Rh2In5 [C2/m] by DFT-r2SCAN → ΔEf -0.4 eV per atom
tilasite (AsCaFMgO4) by r2SCANh → ΔEf -2.8 eV per atom
AsBi2Se2 [C2/m] by r2SCAN+D4 → ΔEf -0.3 eV per atom
Hf2Mn12P7 [P-6] by DFT-r2SCAN → ΔEf -0.7 eV per atom
Ca3La2Ag3VF18 [Pm] by PBE0 → ΔEf -3.4 eV per atom
Se3SiTl2 [P-1] by r2SCAN+rVV10 → ΔEf -0.5 eV per atom
Y3Pd(PO4)4 [P1] by DFT-r2SCAN → ΔEf -2.8 eV per atom
ordered Mg0.5Hg0.25Zn0.25S [I-42m] by DFT-HSE06 → ΔEf -1.1 eV per atom
Cr2MoO6 [P42/mnm] by DFT-r2SCAN → ΔEf -2.3 eV per atom
Be8Mg7OsP32Si16 [P1] by DFT-r2SCAN → ΔEf -0.4 eV per atom
CuPSeSi [R3m] by r2SCAN+rVV10 → ΔEf -0.3 eV per atom
CoH6Nd [R-3m] by r2SCAN+rVV10 → ΔEf -0.4 eV per atom
La3OSi2 [C2/c] by r2SCAN+rVV10 → ΔEf -1.5 eV per atom
As12NaRh4 [Im-3] by DFT-PBEsol → ΔEf -0.5 eV per atom
Cu2MnIn [Fm-3m] by DFT-r2SCAN → ΔEf -0.1 eV per atom
alpha-lithium boron nitride by DFT-r2SCAN → ΔEf -1.0 eV per atom; vs experimental value: formation enthalpy = -534.5 kJ/mol (high-temperature oxide melt drop solution calorimetry)